Calculated properties

crystal & space group & system & theory & remark & result & measured \\
\hline
cobalt(III) fluoride & #167 & (10-10)-oriented surface, 7.4 Å film & r²SCAN & not the ground state & magnetic moment per atom 1.00 μB per atom & - \\
GaB2N2As & Cm & neutral N vacancy (4-fold site), 36-atom cell & GGA-PBE & - & largest on-site spin moment 0.382 Bohr magnetons & - \\
ordered GeS$_{0.25}$Se$_{0.25}$Te$_{0.5}$ & #6 & nanosheet, 1 layer & HSE06@PBE & doubtful & IP 4.72 eV & - \\
ordered Cs$_2$Hf$_{0.5}$Zr$_{0.5}$I$_{3.5}$Br$_{2.5}$ & #1 & - & r²SCAN & doubtful: it includes the strain energy of another functional's geometry & enthalpy of formation -1.79 eV per atom & - \\
NiCr2O4 & I41/amd & Cu substituting for Ni, 1 in 4 & GGA-PBEsol & - & energy of substitution -0.23 eV & - \\
ordered Ga$_{0.5}$Al$_{0.5}$P$_{0.5}$As$_{0.5}$ & #156 & (11-20)-oriented surface, 9.8 Å film & GGA-PBEsol & - & surface formation energy 0.73 J/m² & - \\
zinc silicon nitride & #160 & zinc-site indium (In$_{\mathrm{Zn}}$), under -1% of biaxial strain in the (0001) plane (on the ordered crystal's own axes), 1 in 7 & GGA-PBE & - & calculated maximum gap around the Fermi energy 0.538 eV; calculated ε(lowest unoccupied) − ε(highest occupied) 0.000 eV & - \\
ordered Hf$_{0.5}$Ti$_{0.5}$O$_2$ & #88 & - & GGA-PBE & doubtful: it includes the strain energy of another functional's geometry & mixing energy relative to HfO$_2$ and TiO$_2$ in the P42/nmc structure -68.14 meV atom⁻¹ & - \\
SrSnSe2 & R-3m & (11-20) surface, 4.4 Å film & GGA-PBE & - & E$_{vac}$ − E$_{CBM}$ 2.40 eV & - \\
TiS2 & P-3m1 & sheet, 5 layers & RPBE & - & calculated band gap 0.00 eV & TiS2 (P-3m1): band gap 1.0 eV (film, 1 layer, ARPES) \\
elemental silver & - & palladium substitutional (Pd$_{\mathrm{Ag}}$), 1 in 27 & GGA-PBEsol & - & unit-cell parameter a 4.046 Å; ⟨d$_{NN}$⟩ (dopant site, 12-fold coordination) 2.849 Å; lattice volume change on a per-atom basis -0.507 % & - \\
ordered W$_{0.5}$Mo$_{0.5}$Te$_2$ & #187 & neutral native tungsten interstitial (W$_{\mathrm{i}}$), 24-atom cell, from the pure elements & DFT-LDA & doubtful: it includes the strain energy of another functional's geometry & formation enthalpy 2.45 eV & - \\
ordered Hg$_{0.4}$Zn$_{0.6}$S$_{0.8}$Se$_{0.2}$ & #160 & - & PET-OMAD-S (machine-learned potential) & - & enthalpy of formation -0.52 eV per atom & - \\
Sn$_2$Pb$_3$Si$_3$ & #156 & - & GGA-PBE & - & average volume per atom 32.1 A^3/atom & - \\
InGaO$_3$ & #161 & - & DFT-LDA & doubtful: it includes the strain energy of another functional's geometry & mixing energy relative to In$_2$O$_3$ and Ga$_2$O$_3$ in the R-3c structure 21.63 meV atom⁻¹ & - \\
ThFe$_2$CSi & #63 & - & GGA-PBEsol & - & average volume per atom 13.7 A^3/atom & - \\